First-principles data

Compound	Space group	System	lab value	Method	Remark	Result
Mg2HgS3	Cc	-	-	DD-RSH-CAM	-	calculated band gap 3.36 eV
Pb3 S2 Se2 Sn1	C2/m	-	-	PBEsol	-	transverse speed of sound in a polycrystal 2.011 km/s; elastic Debye temperature 223.6 K
Ga1 S1	Pnnm	+2% uniaxial strain along [100]	-	r2SCAN	-	longest distance from S to its first shell of neighbours 2.338 Å; mean transverse strain -0.528 %
Rh1 Sb1 V1	F$\bar{4}$3m	at 5 GPa	-	PBEsol	-	density of states within about 0.2 eV of the Fermi level 0.871 states/eV per atom; mean Fermi velocity 1.746 10⁵ m/s; spin polarisation near the Fermi level 99.01 %; largest spin moment on one atom 1.079 μB
Co4 Fe1 Ge3	P4/mmm	-	-	r2SCAN	-	elastic constant C13 129.3 GPa; elastic constant C33 274.8 GPa; elastic constant C44 24.73 GPa; largest spin moment on one atom 3.178 μB; Poisson's ratio (Hill average) 0.388
Al3 Co2 Ti1	P4/mmm	-	-	HISS	-	density of states within about 0.4 eV of the Fermi level 0.305 states/eV per atom
Cd2 Pb1 S2 Se1	P1	-	-	HSE06	-	calculated smallest direct gap 1.881 eV
Ba1 Ru1	P6$_{3}$/mmc	-	-	PBEsol	-	resistivity times mean free path, ρλ (along c) 4.571 10⁻¹⁶ Ω m²
Au2 H1 P1 S4	P1	-	-	r2SCAN	-	mean electronic relative permittivity 4.831; long-wavelength refractive index (mean over directions) 2.198
TaAuAg	P4/nmm	-	-	LDA	-	calculated band gap 0.00 eV
Hf2 S1 Se5 Zr1	P3m1	-	-	r²SCAN+rVV10	-	energy of formation -1.61 eV/atom
AlH3	Immm	-	AlH3 (R-3c): formation enthalpy -11.4 kJ/mol (powder, calorimetry)	N12	doubtful: it includes the strain energy of another functional's geometry	energy of formation 0.16 eV/atom
Al1 Cl4 Cu1	I$\bar{4}$	-	Al1 Cl4 Cu1 (Pna21): volume 25.06 Å³/atom (293 K, diffraction)	PBEsol	-	volume 24.6 Å³/atom
Cu1 Ru4 Ti3	Pmmm	on the lattice of Ti3Ru4Al	-	HSE06	-	calculated band gap 0.00 eV
ordered Sc$_{0.25}$Al$_{0.75}$N	Pm	+3% biaxial strain in the (100) plane	-	vdW-DF2	-	energy relative to the unstrained cell 21.01 meV/atom; mean in-plane stress, positive in tension 9.044 GPa
ordered Sc$_{0.25}$Ga$_{0.25}$Al$_{0.5}$N	Pmm2	-1% biaxial strain in the (001) plane	-	PBEsol	-	static permittivity 10.3